Computed values

When HfTaAl2 (P4/mmm) is calculated with OFR2, the average DOS within approximately ±0.2 eV of the Fermi level is 0.577 states/eV per atom. We ran MACE-MPA-0 (machine-learned potential) on Ca5VO6 (C2/m) (+2% uniaxial strain along [010]) (remark: not the ground state; without LO-TO splitting) and found that its highest optical phonon frequency at Γ is 430 cm^-1. When GeTiN2O (I4mm) (on the lattice of HfTiN2O) is calculated with DFT-r2SCAN, the average DOS within approximately ±0.2 eV of the Fermi level is 0.027 states/eV per atom. When CrPb2 (P6222) is calculated with r²SCAN+SOC (remark: not the ground state), the total magnetic moment per atom is 1.47 Bohr magnetons per atom. We ran PET-OMAD-S (machine-learned potential) on α′-Ag3In and found that its lowest optical phonon frequency at Γ (imaginary shown as negative) is 89.87 cm^-1. When ZrRh2 (Fd-3m) is calculated with DFT-PBEsol, the bulk elastic modulus is 224 GPa. We ran B1WC on Zn2PN3 (Cmc21) and found that its computed direct band gap is 4.809 eV. We ran rSCAN on Zr6PtSi2 (P-62m) and found that its atomic volume is 19.9 Å3/atom. When zinc metagermanate ilmenite (+2.4% biaxial strain in the (0001) plane) is calculated with DFT-HSE06, the computed direct band gap is 4.099 eV. When Y2CoCuC (P4/mmm) is calculated with rSCAN, the atomic volume is 17.4 Å3/atom. When NiCu2 (I4/mmm) is calculated with r²SCAN+rVV10, the computed band-gap energy is 0.00 eV. We ran GW (G0W0@r²SCAN) on LiNaGa2S4 (I-4) and found that its computed band-gap energy is 4.68 eV. We ran vdW-DF-cx on Ti3Ru2PtFe3Al3 (Imm2) and found that its average DOS within approximately ±0.4 eV of the Fermi level is 0.752 states/eV per atom. We ran DFT-HSE06 on ordered Sc0.6Ga0.2Al0.2N (I4mm) (remark: without LO-TO splitting) and found that its highest optical phonon frequency at Γ is 799 cm^-1. We ran DFT-PBEsol on strontium metaniobate (SrNb2O6) (P-31m) and found that its GH is 42.28 GPa, its VRH Young's modulus is 111.2 GPa, its stiffness matrix element C11 is 233.8 GPa, its stiffness matrix element C12 is 128.3 GPa, its stiffness matrix element C13 is 54.22 GPa and its stiffness matrix element C33 is 96.42 GPa. We ran HSE06+D3(BJ) on ordered W0.75Mo0.25S1.25Se0.75 (P3m1) (+0.8% uniaxial strain along [11-20]) and found that its computed band-gap energy is 0.94 eV. When Ag2LiAsTeSe3 (P1) is calculated with DFT-r2SCAN, the E_form is -0.31 eV atom⁻¹. When AuAlSe2O8 (C2/m) is calculated with DFT-PBEsol, the CBM effective mass is 0.73 m_0. We ran SevenNet-0+D3(BJ) (machine-learned potential) on Be4IrIn (F-43m) and found that its atomic volume is 10.3 Å3/atom. When Mg2LuAs2 (P-3m1) (on the lattice of Mg2LaAs2) is calculated with DFT-HSE06, the computed band-gap energy is 0.00 eV. When L11 PtCu (R-3m) is calculated with optPBE-vdW, the average DOS within approximately ±0.2 eV of the Fermi level is 0.439 states/eV per atom, the mean carrier speed at the Fermi energy is 7.240 10⁵ m/s, the direction-averaged ωp is 6.794 eV, the Drude ħω_p (ab-plane component) is 7.600 eV, the intraband plasma energy for polarisation parallel to the c axis is 4.790 eV and the ρ × λ (directional average) is 8.500 10⁻¹⁶ Ω m². When Nb2Pd (Fmmm) (-0.5% biaxial strain in the (100) plane) is calculated with DFT-r2SCAN, the cell parameter a is 3.619 Å, the unit-cell parameter b is 4.277 Å, the cell parameter along the c axis is 12.98 Å, the ρ is 9.663 g cm⁻³, the average nearest-neighbour interatomic distance is 2.779 Å and the shortest bond length from Nb to its first coordination sphere is 2.779 Å. We ran HSE12 on La2NiAs2 (I4/mmm) (remark: without LO-TO splitting) and found that its highest optical phonon frequency at Γ is 315 cm^-1. We ran DFT-HSE06 on Li3TaSe4 (P-43m) and found that its atomic volume is 31.1 Å3/atom. When Ca4Sc2Ga4O13 (I-42m) is calculated with DFT-PBEsol, the S-wave velocity of the polycrystalline material is 2.650 km s⁻¹ and the θD from elastic constants is 350.8 K. We ran DFT-PBEsol on KNaSb2O4 (C2) and found that its CBM effective mass is 0.70 m_0. We ran DFT-PBEsol on strontium orthogermanate (Sr2GeO4) (I4/mmm) (-1% biaxial strain in the (001) plane) and found that its E_strain is 2.109 meV per atom and its mean biaxial stress (tension positive) is -2.430 GPa. We ran DFT-r2SCAN on FeCo (Amm2) (remark: doubtful: it relaxed to a cell whose proportions differ from the given one's by over 8%) and found that its atomic volume is 11.5 Å3/atom. Experiment gives FeCo (Pm-3m) a volume of 11.66 Å³/atom (diffraction). When ordered Ge0.5Si0.5C (P-6m2) is calculated with GFN1-xTB (tight binding) (remark: doubtful: it relaxed to a cell whose proportions differ from the given one's by over 8%), the computed direct band gap is 2.129 eV. When La2ScInO (P4/mmm) is calculated with optB88-vdW, the atomic volume is 23.6 Å3/atom. When Al2STe2 (Imm2) (on the lattice of Ga2STe2) is calculated with M11, the computed direct band gap is 7.996 eV. We ran DFT-HSE06 on bismuth antimonate (BiSbO4) (I41/a) and found that its lowest optical phonon frequency at Γ (imaginary shown as negative) is 61.35 cm^-1.